First-principles data

Compound; Symmetry; Functional; Formation energy [eV per atom]; experiment
MgAgZn₂; P4mm, no. 99; r2SCAN; -0.07; -
MgRhCuGa; F-43m, no. 216; r2SCAN; -0.40; -
Na4Ac3NpS8; R-3m; r2SCAN+rVV10; -2.04; -
K₂SrHfH₈; I-4, no. 82; r2SCAN; -0.43; -
Ga₂TiF₆; P-3m1, no. 164; r2SCAN+U+rVV10; -2.75; -
LaOs2Si2; I4/mmm; r2SCAN; -0.76; -
Sc₄NiRu₂Zn; R-3m, no. 166; r2SCAN; -0.55; -
Sr₂Cu₃AuGa₄; P-4m2, no. 115; r2SCAN; -0.38; -
Sc3TiNi4; P4/mmm; r2SCAN; -0.44; -
Ta₁₂Sn₃Sb; Pmmm, no. 47; r2SCAN; -0.11; -
CuHgCoF6; C2/c; r2SCAN+U; -1.92; -
Zn₃Al₅; P4/mmm, no. 123; r2SCAN; 0.02; -
V₈Pt; I4/mmm, no. 139; r2SCAN; -0.23; -
CaAg₄In₆; I-42m, no. 121; r2SCAN; -0.11; -
BaIn₂Si₂; Cmcm, no. 63; r2SCAN; -0.33; -
ZrCo; Cmcm; r2SCAN; -0.21; ZrCo (Pm-3m): formation enthalpy = -71.6 kJ/mol (298 K, direct synthesis calorimetry)
LaAu₉In₂; R-3m, no. 166; r2SCAN; -0.28; -
AgScCl₄; C2/m, no. 12; r2SCAN+rVV10; -1.86; -
Fe₃Pt; Pm-3n, no. 223; r2SCAN; -0.21; -
SrAg₂In; Pnma, no. 62; r2SCAN; -0.32; -
SrAg₆Al₆; Immm, no. 71; r2SCAN; -0.15; -
ordered Cs₀.₅Rb₀.₅SnCl₃; C2/c, no. 15; r2SCAN+rVV10; -1.64; -
BaPdAuGa2; P4/nmm; r2SCAN; -0.68; -
Rh2Te; Pnma; r2SCAN; -0.18; -